Computed values

Within r2SCAN, antifluorite Rb2O (space group Fm-3m) is found to have a mean atomic volume of 26 Å3/atom. Measurements on Rb2O (Fm-3m) find a volume of 25.52 Å³/atom (diffraction).
NbNaCs2OF5 (space group I4mm) (-1% uniaxial strain parallel to [110]) was studied in PBEsol, where its mean atomic volume equals 17 Å3/atom.
Within PBEsol, alpha-MoB2 (space group P6/mmm) is found to have a mean atomic volume of 9 Å3/atom. Experiment gives it a volume of 8.14 Å³/atom (diffraction).
Within GAM, Y2FeC (space group Immm) (spins alternating (001) planes) is found to have a mean atomic volume of 21 Å3/atom.
Zn5CdSSe5 (space group P3m1) was studied in Stillinger-Weber (force field), where its mean atomic volume equals 23 Å3/atom.
Fe2Pd3Ni3 (space group Pmmm) was studied in GAM, where its mean atomic volume equals 13 Å3/atom.
Within PBEsol, GaNa4Br5 (space group C2/m) is found to have a mean atomic volume of 27 Å3/atom.
Within HSE06, LaAcBa2O4I2 (space group Pm) (Amm2-ordered, unlike-pair fraction 71%) is found to have a mean atomic volume of 27 Å3/atom.